Computed values

Bi₂Ti₃ (R3̄m, #166) was studied in PBEsol+DMFT, where its largest lasting moment of a d shell in the paramagnet equals 0.227 μB, its largest instantaneous moment of a d shell equals 1.691 μB and its mass enhancement of the quasiparticles equals 1.261.
Within rSCAN, ZrSn6 (Fm-3m) (remark: doubtful: the k-mesh, or the interpolation on it, may be too coarse) is found to have a density of states within about 0.2 eV of the Fermi level of 0.659 states/eV per atom.
GaIrScTi (P4mm, #99) was studied in MACE-MPA-0 (machine-learned potential), where its shear modulus (Hill average) equals 48.27 GPa, its Young's modulus (Hill average) equals 127.6 GPa, its elastic constant C11 equals 186.3 GPa, its elastic constant C12 equals 60.66 GPa, its elastic constant C13 equals 101.6 GPa and its elastic constant C33 equals 178.2 GPa.
Within PET-OMAD-S (machine-learned potential), Ni₂W (Immm, #71) is found to have a bulk modulus of 256 GPa.
CMgN₂ (I4̄2d, #122) was studied in HSE06 (remark: doubtful: it includes the strain energy of another functional's geometry), where its energy relative to the P63/mmc structure equals 65.37 meV/atom.
Within HSE06, Pb2CdS2Se (P-3m1) (at 1 GPa) is found to have a calculated band gap of 1.13 eV.
Within rVV10, Br₂NbTe₂ (P1̄, #2) (+1.5% biaxial strain in the (001) plane) is found to have a volume of 30.6 Å³/atom.
CSi₅ (P3m1, #156) (on the lattice of Ge5C) was studied in vdW-DF, where its density of states within about 0.2 eV of the Fermi level equals 0.070 states/eV per atom.
InLaSe₂ (P2₁/m, #11) was studied in N12 (remark: doubtful), where its mean electronic relative permittivity equals 12.99 and its long-wavelength refractive index (mean over directions) equals 3.604.
CoNi3F4Br4 (Cm) was studied in HISS (remark: not the ground state; doubtful: it includes the strain energy of another functional's geometry), where its energy of mixing from CoFBr and NiFBr in the P21/m structure equals 0.548 meV/atom.
Rh₇Ta (Fm3̄m, #225) was studied in HSE06, where its calculated band gap equals 0.00 eV.
AlPd₂Y₃ (P4/mmm, #123) was studied in GGA-PBEsol, where its formation energy equals -0.72 eV/atom.
PtRhTi₂Zn₂ (P6̄m2, #187) was studied in r²SCAN, where its formation energy equals -0.64 eV/atom.
Cd₂S₂SnTe (P3m1, #156) was studied in r²SCAN+SOC, where its volume equals 24.1 Å³/atom.
Al₃Ni₅ (Cmmm, #65) (+2% biaxial strain in the (010) plane) was studied in r²SCAN+rVV10, where its density of states within about 0.2 eV of the Fermi level equals 0.452 states/eV per atom, its energy relative to the unstrained cell equals 6.831 meV/atom and its mean in-plane stress, positive in tension equals 4.654 GPa.
kesterite-type Cu₂GeS₄Zn (-1.5% biaxial strain in the (110) plane) was studied in PBE0-1/3, where its calculated band gap equals 3.44 eV. As measured, unstrained Cu2GeS4Zn (I-4) has a band gap of 2.25 eV (single crystal, spectroscopic ellipsometry at room temperature).
chalcopyrite BCuSe₂ (-4.5% uniaxial strain along [001]) was studied in r²SCAN, where its mean transverse strain equals 1.662 %.
Within GAM, Ag₃KSe₄Sn (P4̄3m, #215) is found to have a birefringence (extraordinary less ordinary index) of 0.000.
B₂PtRh (I4̄m2, #119) was studied in HSE06 (remark: without LO-TO splitting), where its highest zone-center phonon equals 806 cm-1.
FrLuTe2 (P63/mmc) was studied in optB86b-vdW, where its formation energy equals -1.32 eV/atom.
Within MACE-MPA-0 (machine-learned potential), rhombohedral BiFeO3 (R3c) (-3% biaxial strain in the (0001) plane, other dimensions held) (remark: without LO-TO splitting) is found to have a highest zone-center phonon of 474 cm-1. In experiments on unstrained BiFeO3 (R3c), the highest zone-centre phonon is 598.84 cm⁻¹ (E mode, highest Raman-active mode).
CdHg₃STe₃ (Amm2, #38) (-0.8% biaxial strain in the (001) plane) was studied in PBEsol+D3(BJ), where its calculated band gap equals 0.00 eV.
Within vdW-DF2, Hf₂S₂Se₄Zr (Cm, #8) (remark: doubtful: it includes the strain energy of another functional's geometry) is found to have an energy of mixing from Hf2ZrS6 and Hf2ZrSe6 in the Cm structure of 5.467 meV/atom.
Within PET-OMAD-S+D3(BJ) (machine-learned potential), Janus SSeSn (P3m1, #156) (+1% uniaxial strain along [11-20]) (remark: doubtful: it relaxed to a cell whose proportions differ from the given one's by over 8%) is found to have an energy relative to the unstrained cell of 0.640 meV/atom and a uniaxial stress, positive in tension of 0.895 GPa.